First-principles data

| Crystal | Symmetry | System | Method | Volume per atom [Å³ per atom] | experiment |
|---|---|---|---|---|---|
| Cu2ZnSnSe2Te2 | C2 | +2.25% uniaxial strain along [001] | DFT (PBEsol) | 25.4 | - |
| barium tin oxide BaSn2O3 | #15 | under 0.5 GPa | DFT (r2SCAN) | 20.7 | - |
| cadmium mercury zinc telluride CdHg2ZnTe4 | #82 | - | SG4 | 32.6 | - |
| Mg7Bi2 intermetallic | #162 | - | DFT (PBEsol) | 24.3 | - |
| tetragonal TlInTe2 | I4/mcm | - | DFT (PBEsol) | 31.4 | volume 32.28 Å³/atom (diffraction) |
| calcium vanadium chromium boride CaVCrB6 | #44 | -1.6% biaxial strain parallel to (001) | DFT (PBEsol) | 9.0 | - |
| stannite-type Cu2ZnSiTe4 | - | +3% biaxial strain parallel to (110) | PET-OMat-S (machine-learned potential) | 28.4 | - |
| rubidium chromium oxide Rb3CrO4 | #121 | - | DFT (PBEsol) | 20.4 | - |
| rock-salt CdTe | #225 | - | MS-B86bl | 28.0 | CdTe (F-43m): volume 34.01 Å³/atom (diffraction) |
| perovskite KZnF3 | #221 | - | DFT (PBEsol) | 13.4 | volume 13.29 Å³/atom (diffraction) |
| LaSO | #64 | - | DFT (r2SCAN) | 19.5 | volume 19.43 Å³/atom (diffraction) |
| SrCu2SiSe4 | #23 | - | MACE-MPA-0 (machine-learned potential) | 23.5 | - |